Computed values

Calculations on GaScN₂ [P3m1, trigonal] (using the ScInN₂ cell parameters) with PBE0 yield a calculated bandgap energy of 3.1 eV. As measured, BN (hexagonal, P63/mmc) has a band gap of 6.4 eV (approximate). Calculations on wurtzite BN with HSE06@PBE yield a calculated bandgap energy of 6.6 eV. With HSE06@PBE, we obtain for Cd₃BeTe₄ [P4̄3m, cubic] a calculated bandgap energy of 2.0 eV. As measured, LiF (Fm-3m) at ambient pressure has a band gap of 13.7 eV (single crystal, optical absorption). Calculations on LiF [Fm3̄m, cubic] (at 15 gigapascals) with PBE0 yield a calculated bandgap energy of 13.9 eV. As measured, unstrained AlAs (F-43m) has a band gap of 2.17 eV (indirect, approximate). With HSE06@PBE, we obtain for zinc-blende AlAs (uniaxially strained by +0.8% along [001]) a calculated bandgap energy of 2.1 eV. Calculations on AlGaSb₂ [C222, orthorhombic] with GGA-PBE yield a calculated bandgap energy of 0.0 eV. Measurements on SrSe (Fm-3m) find a band gap of 3.81 eV (NaCl structure, 2 K, indirect, X-Gamma). With GW (G0W0@PBE), we obtain for rock-salt SrSe [Fm-3m] a calculated bandgap energy of 3.5 eV. Calculations on Zn₅La [P6/mmm, hexagonal] with r²SCAN yield a calculated bandgap energy of 0.0 eV. With WC, we obtain for Mg₂SrAs₂ [P3̄m1, trigonal] a calculated bandgap energy of 1.3 eV. Calculations on B32 InNa with r²SCAN yield a calculated bandgap energy of 0.0 eV. With LDA, we obtain for GaB2As2Sb [I-4m2] (remark: doubtful: the gap is so narrow that the bands may be crossed or inverted) a calculated bandgap energy of 0.1 eV. Calculations on ZnKP [P6̄m2, hexagonal] (using the KZnAs cell parameters) with AM05 yield a calculated bandgap energy of 0.6 eV. Calculations on half-Heusler PtTiGe with GW (G0W0@PBE) yield a calculated bandgap energy of 1.3 eV. As measured, unstrained B (β-rhombohedral, R-3m) has a band gap of 1.56 eV (intrinsic, approximate). With r2SCAN+rVV10, we obtain for alpha-B [R3̄m, rhombohedral] (biaxially strained by -3% in the (0001) plane, cell otherwise fixed) a calculated bandgap energy of 1.0 eV. In experiments on HgS (trigonal), the band gap is 2.0 eV (approximate value). With GGA-PBE, we obtain for HgS [P6₃mc, hexagonal] a calculated bandgap energy of 0.0 eV. In experiments on CdS (F-43m), the band gap is 2.4 eV (sphalerite). Calculations on zinc-blende CdS [F4̄3m, cubic] with revPBE+D3(BJ) yield a calculated bandgap energy of 1.4 eV. Measurements on YTaO4 (P2/c) find an optical gap of 5.1 eV (at an unstated temperature, from absorption and luminescence, on a powder). Calculations on M'-YTaO4 [P2/c] with MS2 yield a calculated bandgap energy of 4.3 eV. As measured, unstrained ZnO (wurtzite, P63mc) has a band gap of 3.44 eV (direct, low temperature). Calculations on wurtzite ZnO [P6₃mc, hexagonal] (under biaxial strain of +0.75% in the (0001) plane) with PBE0@PBE yield a calculated bandgap energy of 3.3 eV. Calculations on rock-salt MgS [Fm3̄m, cubic] (uniaxially strained by +1% along [001]) with GGA-PBE yield a calculated bandgap energy of 2.7 eV. With GGA-PBEsol, we obtain for TaWN₂ [P3m1, trigonal] (using the WMoN₂ cell parameters) a calculated bandgap energy of 0.0 eV. With r²SCAN, we obtain for CaCdC2O6 [R-3] a calculated bandgap energy of 4.3 eV. Calculations on Na3As-type Li₃P with HSE06@PBE yield a calculated bandgap energy of 1.3 eV. Experiment gives SrS (Fm-3m) a band gap of 4.3 eV (rock salt, indirect). With r²SCAN, we obtain for rock-salt SrS [Fm-3m] a calculated bandgap energy of 2.9 eV. Experimentally, Si0.5Ge0.5 (alloy, amorphous) has an optical gap of 1.43 eV (film, hydrogenated a-Si,Ge:H, about 50 at.% Ge, magnetron sputtered, Tauc plot). Calculations on wurtzite SiGe [P63mc] (-2.4% biaxial strain in the (0001) plane) with GW (G0W0@PBE) yield a calculated bandgap energy of 0.8 eV. In the lab, unstrained AlN (wurtzite, P63mc) shows a band gap of 6.2 eV (300 K, direct). With HSE06@PBE, we obtain for w-AlN (under biaxial strain of -1% in the (0001) plane) a calculated bandgap energy of 5.7 eV. Calculations on cubic Li₂S with GGA-PBEsol yield a calculated bandgap energy of 3.2 eV. As measured, CaS (Fm-3m) at ambient pressure has a band gap of 4.41 eV. Calculations on rock-salt CaS (at 1 gigapascals) with GW (G0W0@LDA) yield a calculated bandgap energy of 4.1 eV. Calculations on BaLiSb [P6₃/mmc, hexagonal] with HSE06@PBE yield a calculated bandgap energy of 1.1 eV. Experiment gives unstrained SiC (3C, F-43m) a band gap of 2.36 eV (298 K). Calculations on zinc-blende SiC (under biaxial strain of +1% in the (001) plane) with GGA-PBE yield a calculated bandgap energy of 1.2 eV. Calculations on NbHfCN [P3m1, trigonal] with PW91 yield a calculated bandgap energy of 0.0 eV. Calculations on TiSiO₄ [I4̄m2, tetragonal] with HSE yield a calculated bandgap energy of 3.6 eV. Calculations on TiSi₃C₄ [P4̄m2, tetragonal] with HSEsol yield a calculated bandgap energy of 1.9 eV.